Computed values

DFT-r2SCAN run on Ga3AlP2As2 (space group Amm2) finished: atomic volume = 22 Å3/atom
GFN1-xTB (tight binding) run on GeSi7 (space group Cm), (001)-plane biaxial strain: -2.4% finished: atomic volume = 22 Å3/atom
DFT (LDA) run on ScSb3Se4TeS (space group Pm) finished: atomic volume = 25 Å3/atom
rVV10 run on PN2Cl5 (space group P1) finished: atomic volume = 26 Å3/atom
DFT-r2SCAN run on TaAu2 (space group P6/mmm) finished: atomic volume = 17 Å3/atom
DFT-HSE06 run on CuSiAsTe (space group R3m) finished: atomic volume = 23 Å3/atom
DFT-r2SCAN run on Ru2PtAl3 (space group P4/mmm) finished: atomic volume = 14 Å3/atom
r2SCAN+D3(BJ)-ATM run on ZnSnPAs (space group R3m) finished: atomic volume = 24 Å3/atom
DFT (LDA) run on rocksalt TiN finished: atomic volume = 9 Å3/atom; vs measured: volume 9.49 Å³/atom (diffraction)
BEEF-vdW run on BaCaIrAgN (space group Imma), +1% biaxial strain in the (001) plane finished: atomic volume = 24 Å3/atom
DFT-PBEsol run on GeC (space group R-3m), +1.5% biaxial strain in the (10-10) plane finished: atomic volume = 13 Å3/atom
BEEF-vdW run on Zr2SSe2Te (space group P3m1) finished: atomic volume = 28 Å3/atom